| crystal | space group | experimental value | functional | volume [Å³ per atom] |
|---|---|---|---|---|
| La2CuCoGe4 | Pm | - | MACE-MPA-0 (machine-learned potential) | 20 |
| FeV3 | P4/mmm | - | PBEsol | 12 |
| NbMnZn2O6 | P1 | - | MACE-MPA-0 (machine-learned potential) | 11 |
| FeLiO2 | Cmcm | - | PET-OMat-S (machine-learned potential) | 10 |
| CoTi3 | C2/m | - | MACE-MPA-0 (machine-learned potential) | 15 |
| WUB4 | Cmmm | - | PET-OMat-S (machine-learned potential) | 10 |
| Cd3S2Se | Cc | - | PBEsol | 26 |
| Rb2PuCl6 | P-3m1 | Rb2PuCl6 (P63mc): volume = 31.11 Å³/atom (diffraction) | SevenNet-0 (machine-learned potential) | 33 |